{"compound": "MnGa2S4", "space_group": "Pna21", "method": "HSE06", "computed minimum direct band gap [eV]": 3.24, "measured": "MnGa2S4 (I-4): band gap 3.47 eV (single crystal, in the basal plane, spectroscopic ellipsometry)"}
{"compound": "La2NiO5 (lanthanum nickel oxide)", "space_group": "Pc", "method": "r2SCAN+U", "computed minimum direct band gap [eV]": 0.39}